Calculated properties

[TM] RbMgAgTe2 [I-4m2]: average volume per atom = 30.7 Å^3/atom
[MS-PBEl] Cs2NpCl6 [Fm-3m]: average volume per atom = 39.1 Å^3/atom
[r²SCAN+rVV10] Zr2SOH2Br2 [Pm]: average volume per atom = 17.2 Å^3/atom
[rVV10] C18H12CuS12 [P-1], +1.5% biaxial strain in the (010) plane: average volume per atom = 12.9 Å^3/atom; vs observed: unstrained C18H12CuS12 (P-1): volume 12.90 Å³/atom (293 K, diffraction)